Simulation summary

We ran PET-OMat-S (machine-learned potential) on orthorhombic NbCoCu (Imma) (uniaxially strained by -2.4% along [001]) and found that its average volume per atom is 13.2 Å³/atom. When tetragonal ReMn₅Pt₂ (P4/mmm) ((001) in-plane biaxial strain of +3%) is calculated with SevenNet-l3i5 (machine-learned potential) (remark: doubtful: it relaxed to a cell whose proportions differ from the given one's by over 8%), the average volume per atom is 13.6 Å³/atom. When monoclinic YSc₆AlN₈ (C2/m) (uniaxial [001] strain of +1.6%, laterally clamped) is calculated with PET-OMAD-S (machine-learned potential), the E_strain is 3.347 meV/atom and the stress along the uniaxial loading direction (positive for tension) is 5.757 GPa. We ran r2SCAN on monoclinic Ge₂InSbTe₅ (Cm) and found that its average volume per atom is 31.9 Å³/atom. We ran WC on WC-type VC ((0001) in-plane biaxial strain of +1%) and found that its magnetic moment is 0.33 μB per atom. When Mo2Fe2N (P4/mmm) is calculated with LDA, the magnetic moment is 0.24 μB per atom. We ran optB88-vdW on orthorhombic TaNbMoP₃ (Amm2) and found that its average volume per atom is 15.7 Å³/atom. When tr6-CaSi₂ (input structure: variant 2 in space group R-3m) is calculated with PET-MAD-S 1.6 (machine-learned potential), the energy relative to the R-3m (form 1) phase is 3.18 meV/atom. When cubic RuTi₂ (Fm-3m) is calculated with PBEsol, the density of states N(E) averaged over approximately E_F ± 0.2 eV is 1.482 states/eV per atom. When PbCd5S2Se4 (Cm) (+0.75% uniaxial strain along [010]) is calculated with PBE0, the theoretical smallest direct gap is 2.878 eV. We ran GFN1-xTB (tight binding) on trigonal ordered Sn₀.₁₂₅Si₀.₈₇₅C (P3m1) (uniaxially strained by -2% along [0001]) and found that its E_strain is 6.057 meV/atom and its stress along the uniaxial loading direction (positive for tension) is -8.466 GPa. We ran PET-OMAD-S (machine-learned potential) on diamond-cubic Ge (Fd-3m) and found that its H_V (empirical estimate) is 5.946 GPa, its longitudinal sound velocity v_l (polycrystalline) is 4.698 km s⁻¹, its transverse elastic wave velocity in the polycrystal is 2.729 km s⁻¹ and its Debye temperature from elastic wave velocities is 317.9 K. Experimentally, it has a Knoop hardness of 7.65 GPa, a longitudinal speed of sound of 5.5 km/s (single crystal), a transverse speed of sound of 3.26 km/s and a Debye temperature of 374 K. When monoclinic Nb₃WO₈ (C2/m) ((001) in-plane biaxial strain of -1.5%) is calculated with r2SCAN, the density of states N(E) averaged over approximately E_F ± 0.4 eV is 0.408 states/eV per atom, the E_strain is 4.901 meV/atom and the mean in-plane stress (negative in compression) is -4.587 GPa. When cubic Mg₄N (Pm-3m) is calculated with PBEsol (remark: doubtful: it includes the strain energy of another functional's geometry), the ΔE_f is -0.22 eV/atom. When orthorhombic In₂GaN₃ (Imm2) is calculated with LDA, the ΔE_f is -0.37 eV/atom. We ran PBE on orthorhombic ordered Mg₀.₅Zn₀.₅O (Pmn2₁) ((001) in-plane biaxial strain of -0.8%) and found that its static k value is 7.7. We ran PBE on orthorhombic Ti₂NbVO₈ (Pmmm) ((001) in-plane biaxial strain of -0.5%) and found that its magnetic moment is 0.14 μB per atom. When macedonite (PbTiO₃) ((110) plane strained biaxially by +1.6%, remaining dimensions unchanged) is calculated with LDA (remark: doubtful), the electron effective mass is 0.76 m0. When hexagonal ordered Ta₀.₂₅Nb₀.₇₅N (P-6m2) is calculated with LAK, the theoretical electronic band gap is 0.00 eV. When orthorhombic LaMoSb₃ (Pbcm) is calculated with SevenNet-l3i5 (machine-learned potential), the average volume per atom is 26.1 Å³/atom. When monoclinic ordered In₀.₅Ga₀.₅S₀.₁₂₅Se₀.₈₇₅ (Pm) (uniaxially strained by -1.2% along [010]) is calculated with CHGNet 0.3.0+D3(BJ) (machine-learned potential), the average volume per atom is 25.6 Å³/atom. We ran LDA on orthorhombic ordered Cd₀.₅Hg₀.₅Se₀.₅Te₀.₅ (Pmm2) and found that its bulk modulus B_0 is 51 GPa. When cubic NiAg₃ (Pm-3m) (at the lattice parameters of PtAg₃) is calculated with EAM (force field), the longitudinal sound velocity v_l (polycrystalline) is 4.133 km s⁻¹, the transverse elastic wave velocity in the polycrystal is 2.002 km s⁻¹ and the Debye temperature from elastic wave velocities is 266.2 K. We ran PBE+D3(BJ) on Li2Be2AsSb (P-6m2) and found that its theoretical electronic band gap is 0.88 eV. When tetragonal MoCo₂Al (P4/mmm) is calculated with PBEsol (remark: doubtful: the cell is unstable against strain in DFT), the C11 is 410.8 GPa, the C12 is 119.5 GPa, the C13 is 156.3 GPa, the C33 is 330.4 GPa and the C44 is 102.4 GPa. When orthorhombic MnS₂ (Pnnm) ((001) in-plane biaxial strain of +1.5%) is calculated with RPBE, the max. atomic spin moment m_s is 1.364 μB. Experiment gives unstrained MnS2 (Pa-3) an ordered moment of 5 μB (for Mn, 4.2 K). We ran PBE0@PBE on chalcopyrite LiInTe2 (I-42d) and found that its theoretical electronic band gap is 2.88 eV. In experiments on LiInTe2 (I-42d), the band gap is 1.5 eV (tetragonal, direct). When rhombohedral AuSbSe₂ (R3m) is calculated with MACE-MPA-0 (machine-learned potential), the Hill shear modulus is 7.03 GPa, the Young's modulus (Voigt–Reuss–Hill average) is 18.27 GPa, the C11 is 53.52 GPa, the C12 is 31.50 GPa, the C13 is 4.10 GPa and the C33 is 9.40 GPa. We ran PBEsol on orthorhombic CrTiHfN₃ (Imm2) ((001) in-plane biaxial strain of +1%) and found that its average volume per atom is 10.0 Å³/atom. When orthorhombic WMoIrCoCu₄ (Amm2) ((001) in-plane biaxial strain of -1%) is calculated with PET-OMat-S (machine-learned potential), the E_strain is 2.160 meV/atom and the mean in-plane stress (negative in compression) is -2.659 GPa. We ran PBE on L12 ScPd₃ (Pm-3m) and found that its average volume per atom is 16.1 Å³/atom. Experimentally, ScPd3 (Pm-3m) has a volume of 15.63 Å³/atom (diffraction). When LiGaAsCl (I212121) (+1% biaxial strain in the (010) plane) is calculated with PBE (remark: doubtful), the lowest zone-centre optic mode frequency (negative when imaginary) is 54.23 cm⁻¹.